Within MACE-MPA-0 (machine-learned potential), BeCuGaSe3 [Cc] (-0.5% biaxial strain in the (001) plane) is found to have a volume per atom of 21 A^3/atom.
Within HSE06+D3, C13H10N4Te5 [C2] (-1.5% biaxial strain in the (010) plane) is found to have a volume per atom of 15 A^3/atom.
C54 titanium digermanide [Fddd] (+2% uniaxial strain along [100]) was studied in GGA-PBEsol, where its volume per atom equals 16 A^3/atom. Experimentally, unstrained TiGe2 (Fddd) has a volume of 15.97 Å³/atom (diffraction).
barium titanium selenide (BaTiSe3) [Pm-3m] was studied in HSE06 hybrid DFT, where its volume per atom equals 25 A^3/atom.
C8H7BrO2 [P-1] (at 4 GPa) was studied in r2SCAN+D4, where its volume per atom equals 9 A^3/atom. In the lab, C8H7BrO2 (P-1) at ambient pressure shows a volume of 10.70 Å³/atom (173 K, diffraction).
NaYIn2Cl6 [R3] was studied in HSE06 hybrid DFT, where its volume per atom equals 30 A^3/atom.
Ta4Mo3Ir [Pmmm] was studied in PET-MAD-S 1.6 (machine-learned potential), where its volume per atom equals 17 A^3/atom.
KCdCrBr6 [P312] (+0.5% biaxial strain in the (0001) plane) was studied in r2SCAN meta-GGA, where its volume per atom equals 33 A^3/atom.
PbCd2STe2 [Imm2] was studied in GGA-PBEsol, where its volume per atom equals 34 A^3/atom.
Pb4CdTe5 [Immm] was studied in GGA-PBEsol, where its volume per atom equals 32 A^3/atom.
GaBSb2 [R3m] was studied in GGA-PBEsol, where its volume per atom equals 23 A^3/atom.
Within MACE-MPA-0 (machine-learned potential), TiMoN2 [P-3m1] is found to have a volume per atom of 10 A^3/atom.
Within MACE-MPA-0 (machine-learned potential), InS [P41212] is found to have a volume per atom of 33 A^3/atom. In experiments on InS (Pnnm), the volume is 23.29 Å³/atom (diffraction).
Within GGA-PBEsol, GaAlSb2 [R3m] is found to have a volume per atom of 29 A^3/atom.
Within PET-OMat-S (machine-learned potential), K4WO5 [I4] is found to have a volume per atom of 19 A^3/atom.
Within HSE06 hybrid DFT, Ta3SiC [Cmcm] is found to have a volume per atom of 14 A^3/atom.
Within SCAN, AlB2-type hafnium diboride [P6/mmm] is found to have a volume per atom of 10 A^3/atom. Experimentally, HfB2 (P6/mmm) has a volume of 9.90 Å³/atom (diffraction).
Within MACE-MPA-0+D3(BJ) (machine-learned potential), ZnAc2O4 [I4/mmm] (-0.5% biaxial strain in the (001) plane) is found to have a volume per atom of 14 A^3/atom.
Within GGA-PBEsol, ordered Sn0.75Si0.25O2 [C222] is found to have a volume per atom of 12 A^3/atom.
KBiZr2O6 [R3] was studied in HSE06 hybrid DFT, where its volume per atom equals 14 A^3/atom.
Within GGA-PBEsol, NiRh7Pd2 [C2] (+0.8% biaxial strain in the (001) plane) is found to have a volume per atom of 14 A^3/atom.
Ta5Al [Cmmm] was studied in MACE-MPA-0 (machine-learned potential), where its volume per atom equals 18 A^3/atom.
Within MACE-MPA-0 (machine-learned potential), Mg3HfCo8 [P3m1] is found to have a volume per atom of 13 A^3/atom.
Within GGA-PBEsol, PdIn2Br4Cl2 [I4/mmm] (-0.5% uniaxial strain along [001]) is found to have a volume per atom of 27 A^3/atom.
UNi4Zn [F-43m] (+1.6% biaxial strain in the (001) plane) was studied in GGA-PBEsol, where its volume per atom equals 13 A^3/atom.
Within HSE06 hybrid DFT, YPd4Cu2Si [R-3m] (-1.5% biaxial strain in the (0001) plane) is found to have a volume per atom of 15 A^3/atom.
Within GGA-PBEsol, FeIr3 [P6_3/mmc] (remark: not the ground state) is found to have a volume per atom of 13 A^3/atom.
Within r2SCAN meta-GGA, PtPd5As [P4/mmm] (+1.5% biaxial strain in the (001) plane) is found to have a volume per atom of 16 A^3/atom.
ordered W0.5Mo0.5PAs [Cm] (+2.25% biaxial strain in the (010) plane) was studied in r2SCAN meta-GGA, where its volume per atom equals 16 A^3/atom.
Within PET-OMat-S (machine-learned potential), Ba2Au3In4Ga [P-4m2] (-1.5% biaxial strain in the (100) plane) is found to have a volume per atom of 27 A^3/atom.
C6H6N2O2S [P-1] was studied in MACE-MPA-0+D3(BJ) (machine-learned potential), where its volume per atom equals 11 A^3/atom. In experiments on C6H6N2O2S (P-1), the volume is 10.93 Å³/atom (293 K, diffraction).
Ti4Nb4Mo4CoCu3 [P-43m] was studied in r2SCAN meta-GGA, where its volume per atom equals 15 A^3/atom.